DFT results

r²SCAN run on HfTeS, two-dimensional structure finished: VBM depth below vacuum = 5.50 eV
GGA-PBEsol run on trigonal TiNb3Al2C2 in P3m1, B_C center (next to 3 Nb and 3 Ti), site fraction 1/8 (remark: doubtful: it includes the strain energy of another functional's geometry) finished: ΔE_sub = 0.89 eV
GGA-PBEsol run on orthorhombic Ga2Al2N3P in Pmm2 finished: average DOS within approximately ±0.4 eV of the Fermi level = 0.048 states/eV per atom
r²SCAN run on Cs2Y2Hg2Se3S3 in Cm finished: ρ = 5.300 g cm⁻³, average nearest-neighbor distance = 2.776 Å, unit-cell edge length a = 15.99 Å, unit-cell parameter b = 4.190 Å, c-axis lattice parameter = 11.01 Å, interaxial angle β in the conventional cell = 90.48 °
GGA-PBE run on YbSi, (001) slab, ~8 Å thick, outermost Si replaced by Sb finished: calculated band gap Eg = 0.00 eV
r²SCAN run on 1H-CaAlSi(11-20) in P-6m2, slab thickness = 8.4 Å finished: average DOS within approximately ±0.2 eV of the Fermi level = 0.475 states/eV per atom
r²SCAN run on rhombohedral Zn2SeTe(11-20) in R3m, slab thickness = 4.1 Å finished: average nearest-neighbor distance = 2.430 Å, extent of the slab's atomic coordinates along the surface normal = 2.763 Å, minimum nearest-neighbour distance = 2.376 Å
GGA-PBE run on A7 Sb(11-20), slab thickness = 6.6 Å finished: electron affinity = 4.39 eV
PW91 run on trigonal CdZrCSe(11-20) in P3m1, slab thickness = 8.0 Å finished: electron affinity = 3.80 eV
DFT-LDA run on orthorhombic HfTi3Si8 in C222 finished: unit-cell edge length a = 8.235 Å, unit-cell parameter b = 8.543 Å, c-axis lattice parameter = 4.798 Å
r²SCAN run on V in Im-3m, neutral V vacancy, 32-atom cell, from the pure elements finished: formation energy = 2.46 eV; vs experiment: V (Im-3m): vacancy formation energy 2.1 eV (monovacancy formation enthalpy, positron annihilation)
revPBE run on trigonal CoCl2 in P-3m1, two-dimensional structure, N = 3 layers finished: electron affinity = 5.36 eV
GGA-PBE run on rhombohedral CoFe in R-3m, neutral Fe_Co center, 32-atom supercell finished: average outward relaxation of the first-neighbor shell around the defect = 0.022 Å, maximum displacement of a host atom from its unrelaxed position = 0.022 Å
RPBE run on CoNiGeSi in Pmc21 finished: average DOS within approximately ±0.2 eV of the Fermi level = 0.331 states/eV per atom
GGA-PBE run on trigonal NbVN2(11-20) in P3m1, slab thickness = 9.3 Å finished: average DOS within approximately ±0.2 eV of the Fermi level = 0.758 states/eV per atom
GGA-PBE run on wurtzite AlAs, Si_Al center, Si doping level: 4.17% (remark: doubtful) finished: net spin magnetic moment per cell = 0.234 μB, max. atomic spin moment ms = 0.026 μB
GGA-PBE run on Mn9AgIr2N3 in P-3m1 finished: spin polarization near the Fermi level = 25.68 %, max. atomic spin moment ms = 2.718 μB, energy relative to the composition-weighted average of Mn3IrN and Mn3AgN in their Pm-3m forms = -1.390 meV atom⁻¹
GGA-PBE run on orthorhombic SiSn in Ama2, Al_Si center (3-fold site), site fraction 1/16 (remark: doubtful: it includes the strain energy of another functional's geometry) finished: ΔE_sub = -0.35 eV
DFT-LDA run on hexagonal WS2 in P63/mmc, two-dimensional structure, 1-layer finished: VBM depth below vacuum = 5.67 eV; vs experiment: WS2 (R3m): ionisation energy 5.74 eV (film, 1 layer)
r²SCAN run on monoclinic GaB5Sb6 in Cm finished: ΔHf = 0.32 eV per atom
r²SCAN run on CeO2 in I41/amd, (100) surface, 8.5 Å film finished: γ_surf = 0.73 J/m^2; vs experiment: CeO2 (Fm-3m): mean surface energy 1.16 J/m² (surface enthalpy, anhydrous surface, averaged over facets, calorimetry on nanoparticles)
r²SCAN run on FePdNi2 in P4/mmm, neutral Ni-on-Fe antisite, 32-atom cell finished: average outward relaxation of the first-neighbor shell around the defect = 0.001 Å, maximum displacement of a host atom from its unrelaxed position = 0.010 Å
PW91 run on rhombohedral Pd4Te3S5 in R3 finished: average DOS within approximately ±0.4 eV of the Fermi level = 0.532 states/eV per atom
GGA-PBEsol run on rhombohedral Na3AgO in R-3m, Cd_Ag center, site fraction 1/7 finished: unit-cell edge length a = 6.512 Å, c-axis lattice parameter = 7.995 Å, average distance from the dopant site to its 12 nearest neighbors = 3.346 Å, ΔV_atom/V_atom = 0.722 %